Computed values

PBEsol predicts that trigonal NiAg₉Al₂ [P3̄m1, no. 164] (2.5 GPa) has an average volume per atom of 15.6 Å³ per atom.
LDA predicts that orthorhombic HfWSiGe [Pmmm, no. 47] has an electronic density of states near the Fermi level (within about 0.2 eV) of 0.557 states/eV per atom and a mean carrier speed at the Fermi energy of 5.399 10⁵ m/s.
PET-OMat-S (machine-learned potential) predicts that CuPt-ordered InGaSb₂ (+1% [112̄0] uniaxial strain) has a lowest zone-center optical phonon frequency (negative if imaginary) of 30.24 cm-1.
PBE predicts that tetragonal B₂NP [P4̄m2, no. 115] has a hole effective mass (harmonic mean over directions) of 0.276 mₑ, an isotropic shear modulus μ (Hill approximation) of 210.6 GPa, a Hill Young's modulus E_H of 479.4 GPa, a stiffness matrix element C11 of 497.3 GPa and a stiffness matrix element C12 of 36.19 GPa.
PBEsol predicts that tetragonal ScGaN₂ [P4̄m2, no. 115] ([100] axis strained by +4.5%, remaining dimensions unchanged) has a mean nearest-neighbour (NN) spacing of 2.029 Å, a min. Sc–1NN distance of 2.086 Å and a first-shell Sc bond distance (max.) of 2.111 Å.
LDA predicts that monoclinic Al₆N₅Sb [Cm, no. 8] has an electronic density of states near the Fermi level (within about 0.4 eV) of 0.107 states/eV per atom.
PBE gives tetragonal InS (indium monosulfide) [I4/mcm, no. 140] (+0.75% [001] uniaxial strain) a strain-induced change in total energy of 0.298 meV/atom and an axial stress under uniaxial loading (tensile positive) of 0.570 GPa.
PBE gives hexagonal Mg₇Ti [P6̄m2, no. 187] (+1.5% (0001) biaxial strain) an electronic density of states near the Fermi level (within about 0.2 eV) of 0.644 states/eV per atom, a spin polarization near E_F of 7.84 %, a maximum spin magnetic moment on a single atom of 1.017 μ_B, a strain-induced change in total energy of 2.736 meV/atom and a ⟨σ_∥⟩ (tension positive) of 1.375 GPa.
LDA predicts that Mg2CdZnO4 [P4/mmm] has an isotropic shear modulus μ (Hill approximation) of 92.10 GPa, a Hill Young's modulus E_H of 235.7 GPa, a stiffness matrix element C11 of 301.9 GPa, a stiffness matrix element C12 of 121.4 GPa and a stiffness matrix element C13 of 114.8 GPa.
optB88-vdW gives a 2D sheet of CoCrS₂I₂ a heat of formation of -0.62 eV/atom.
PW91 gives Ti2N2O [Cmc21] (remark: doubtful) a hole effective mass (harmonic mean over directions) of 2.019 mₑ.
PBEsol predicts that monoclinic Li₂IrO₃ (lithium iridate) [C2/m, no. 12] (+1% [001] uniaxial strain) has an average volume per atom of 12.8 Å³ per atom.
PET-OMat-S (machine-learned potential) gives tetragonal Ta₂HfC₃ [I4/mmm, no. 139] a lowest zone-center optical phonon frequency (negative if imaginary) of 135.3 cm-1.
PBE predicts that TiSnS2Se2 [Cm] (-3.6% uniaxial strain along [100]) has an average volume per atom of 23.9 Å³ per atom.
Experiment gives unstrained Tl2As2SnS6 (P-3) a band gap of 1.68 eV (powder, diffuse reflectance). PBE predicts that trigonal Tl₂As₂SnS₆ [P3̄, no. 147] (-2.4% (0001) biaxial strain) has a calculated band gap E_g of 1.14 eV.
r²SCAN gives defect chalcopyrite zinc gallium selenide (+2% (001) biaxial strain) an electron effective mass of 0.17 mₑ.
PBEsol gives tetragonal KEuHfNbO₆ [P4/nmm, no. 129] an electronic density of states near the Fermi level (within about 0.4 eV) of 0.336 states/eV per atom, a spin polarization near E_F of 74.04 %, a maximum spin magnetic moment on a single atom of 6.675 μ_B and a configurational energy (F4̄3m ordering taken as zero) of 12.32 meV/atom.
r²SCAN gives B20 RuGe [P213] (at 3 GPa) an average volume per atom of 14.1 Å³ per atom.
PBE predicts that rhombohedral Co₃InSi₆ [R3̄m, no. 166] has an average volume per atom of 14.3 Å³ per atom.
PET-OMAD-S (machine-learned potential) gives tetragonal In₂PAs [P4̄m2, no. 115] an average volume per atom of 26.8 Å³ per atom.
PBEsol predicts that orthorhombic ZrVW [Imma, no. 74] (-0.5% (001) biaxial strain) has an average volume per atom of 16.9 Å³ per atom.
GFN1-xTB (tight binding) gives WSSe [Cm] a hole effective mass (harmonic mean over directions) of 0.641 mₑ.
Experiment gives Ta (Im-3m) at ambient pressure a volume of 18.06 Å³/atom (diffraction). PET-MAD-S 1.6 (machine-learned potential) predicts that cubic Ta (tantalum) [Im3̄m, no. 229] (2 GPa) has an average volume per atom of 17.9 Å³ per atom.
PBEsol predicts that tetragonal SrMnBi₂ [P4/nmm, no. 129] has a heat of formation of -0.33 eV/atom.
PBEsol gives tetragonal Si₂CGe [I4̄2d, no. 122] (+1% (001) biaxial strain) (remark: doubtful: the gap is so narrow that the bands may be inverted) a hole effective mass (harmonic mean over directions) of 0.540 mₑ.
HSE06@PBE predicts that KInClBr [P4mm] has a calculated band gap E_g of 3.29 eV.
In the lab, MnRh (tetragonal CuAu (L1_0) type, P4/mmm) shows an ordered moment of 2.3 μB (for Mn, 77 K, neutron diffraction). PBEsol predicts that cubic MnRh [Pm3̄m, no. 221] has an electronic density of states near the Fermi level (within about 0.2 eV) of 0.783 states/eV per atom, a spin polarization near E_F of 76.25 % and a maximum spin magnetic moment on a single atom of 3.381 μ_B.
rigid-ion Morse (force field) predicts that rhombohedral MgZnO₂ [R3̄m, no. 166] (-1.5% (0001) biaxial strain) has an average volume per atom of 9.1 Å³ per atom.
r²SCAN+D3(BJ) gives trigonal Re₂SSe₃ [P3̄m1, no. 164] (remark: doubtful: it relaxed to a cell whose proportions differ from the given one's by over 8%) a heat of formation of -0.21 eV/atom.
LDA predicts that trigonal GeSSe [P3m1, no. 156] has an isotropic shear modulus μ (Hill approximation) of 12.77 GPa, a Hill Young's modulus E_H of 34.60 GPa, a stiffness matrix element C11 of 81.67 GPa, a stiffness matrix element C12 of 49.86 GPa, a stiffness matrix element C13 of 34.36 GPa and a stiffness matrix element C33 of 31.57 GPa.
RPBE predicts that tetragonal GeGa₂Te₄ [I4̄m2, no. 119] has an electronic density of states near the Fermi level (within about 0.2 eV) of 0.505 states/eV per atom.
PET-OMAD-S (machine-learned potential) gives CuZr [Cm] (+1.5% biaxial strain in the (010) plane) an average volume per atom of 17.1 Å³ per atom.